First-principles data

At the PBEsol level, Co₄FeCr (P-1, no. 2) (remark: doubtful) shows a magnetization M of 0.5 μB/atom.
At the HSE06 level, Pt₃Co₂ (110) (I4/mmm, no. 139) (5.7 Å thick film) shows a magnetization M of 1.2 μB/atom.
At the PBEsol level, Ni₃Pd₂Co₂ (100) (Imm2, no. 44) (6.4 Å thick film) shows a magnetization M of 1.0 μB/atom.
In experiments on USbSe (P4/nmm), the saturation moment per atom is 0.56 μB (5 K, spontaneous moment from easy-axis magnetisation). According to r2SCAN, USbSe (P4/nmm, no. 129) has a magnetization M of 0.9 μB/atom.
According to LDA, Pb₃Co₁₁Si₂ (P4/mmm, no. 123) has a magnetization M of 0.5 μB/atom.
According to BEEF-vdW, the (110) surface of Cs4CrTe4 (I-42m) (21.2 Å film) has a magnetization M of 0.2 μB/atom.
According to PBEsol, Mn₃P (001) (Cmcm, no. 63) (3.4 Å thick film) (remark: not the ground state) has a magnetization M of 2.1 μB/atom.
At the r2SCAN level, the (010) surface of TiMn2Pt3 (Cmmm) (17.7 Å film) (remark: not the ground state; doubtful) shows a magnetization M of 1.3 μB/atom.
At the LDA (VWN) level, Ir₃Cr (Pm-3m, no. 221) shows a magnetization M of 0.3 μB/atom.
At the r2SCAN+rVV10 level, Ga₅CuCo₄ (110) (P4/mmm, no. 123) (6.0 Å thick film) shows a magnetization M of 0.5 μB/atom.
According to BEEF-vdW, a 2D slab of MnCa₂I₆ (R-3, no. 148) (2 monolayers) has a magnetization M of 0.6 μB/atom.
According to PBEsol, FeSrBa₂O₆ (100) (I4/m, no. 87) (5.9 Å thick film) has a magnetization M of 0.2 μB/atom.
According to HSE06, GaCr₂N (R3m, no. 160) has a magnetization M of 1.2 μB/atom.
According to r2SCAN, Co₄VTi₃ (P4/mmm, no. 123) (remark: doubtful: the run may have ended in a false, metastable or unconverged electronic or spin state) has a magnetization M of 0.4 μB/atom.
According to PBEsol+SOC, Ni₂PdCo (100) (I-4m2, no. 119) (3.6 Å thick film) has a magnetization M of 0.9 μB/atom.
According to TASK, rhombohedral perovskite praseodymium orthoaluminate has a magnetization M of 0.4 μB/atom.
At the BEEF-vdW level, Zr₂Mn₂AgLiS₈ (Imm2, no. 44) (remark: not the ground state) shows a magnetization M of 0.6 μB/atom.
According to r2SCAN, a (111) film of La6In2N (about 12 Å thick (on the ordered crystal's own axes), with Fe for the outermost In) has a magnetization M of 0.2 μB/atom.
At the LDA level, Ni₆PtCo₂ (C2/m, no. 12) shows a magnetization M of 0.8 μB/atom.
At the r2SCAN level, La2Fe4AsPN2 (Amm2) shows a magnetization M of 1.3 μB/atom.
At the PBEsol level, a (10-10)-cut slab of chromium monogermanide (~12 Å thick, outermost Ge replaced by Sn) shows a magnetization M of 0.0 μB/atom.
According to r2SCAN, ReK₃H₆ (Fm-3m, no. 225) has a magnetization M of 0.2 μB/atom.
According to PBEsol, NiRh₃Ru₄ (11-20) (P-6m2, no. 187) (4.0 Å thick film) has a magnetization M of 0.1 μB/atom.
According to EV93, Rh₂CeGe₂ (100) (I4/mmm, no. 139) (4.1 Å thick film) (remark: doubtful) has a magnetization M of 0.1 μB/atom.